Simulation summary

With WC, we obtain for PbSiGeC in R3m a mean atomic volume of 20.2 A^3/atom.
With SevenNet-0 (machine-learned potential), we obtain for HfWTi2O8 in Pm, No. 6 (-1.5% uniaxial strain parallel to [100]) a mean atomic volume of 11.6 A^3/atom.
Calculations on wurtzite SiGe in P63mc, No. 186 (-2% uniaxial strain parallel to [1-100]) with LDA yield a mean atomic volume of 20.3 A^3/atom.
Calculations on Pb4C3Ge in Amm2, No. 38 with MACE-MPA-0 (machine-learned potential) yield a mean atomic volume of 21.8 A^3/atom.
As measured, Os (P63/mmc) has a volume of 13.98 Å³/atom (diffraction). Calculations on Os in P63/mmc with PBEsol yield a mean atomic volume of 13.8 A^3/atom.
When unstrained PbGeO3 (R-3) is measured, the volume is 17.08 Å³/atom (293 K, diffraction). Calculations on PbGeO3 in Pm-3m (-1% uniaxial strain along [001]) with PBEsol+D3 yield a mean atomic volume of 11.2 A^3/atom.
Experimentally, unstrained TaO2 (I41/a) has a volume of 11.31 Å³/atom (diffraction). Calculations on rutile TaO2 in P42/mnm, No. 136 (+1% biaxial strain parallel to (001)) with r2SCAN yield a mean atomic volume of 11.9 A^3/atom.
With PBE, we obtain for Sr2HfTiO6 in P4/m (+1.5% biaxial strain in the (001) plane) a mean atomic volume of 13.4 A^3/atom.
Calculations on Ni3Fe5 in Cmm2 (at 12 GPa) with PBEsol yield a mean atomic volume of 10.3 A^3/atom.
With SevenNet-0 (machine-learned potential), we obtain for MnFeAlSb in P21, No. 4 (-1.5% uniaxial strain parallel to [001]) a mean atomic volume of 14.6 A^3/atom.
With MACE-MPA-0 (machine-learned potential), we obtain for VMoAs2 in P-6m2 a mean atomic volume of 15.9 A^3/atom.
Calculations on MoSeS in P-3m1 (+0.8% biaxial strain in the (0001) plane) with r²SCAN+D3(BJ) yield a mean atomic volume of 19.4 A^3/atom.
With PBE, we obtain for Ge3Si3N8 in Cc a mean atomic volume of 11.7 A^3/atom.
Calculations on GeTa2C2Sn in P3m1, No. 156 (+0.5% biaxial strain parallel to (0001)) with PBE yield a mean atomic volume of 17.5 A^3/atom.
Calculations on Tm2FeB4 in Ibam, No. 72 with PBE yield a mean atomic volume of 14.4 A^3/atom.
With PET-OMAD-S (machine-learned potential), we obtain for HgZn3Se2Te2 in P3m1, No. 156 (+1.5% biaxial strain parallel to (0001)) a mean atomic volume of 27.2 A^3/atom.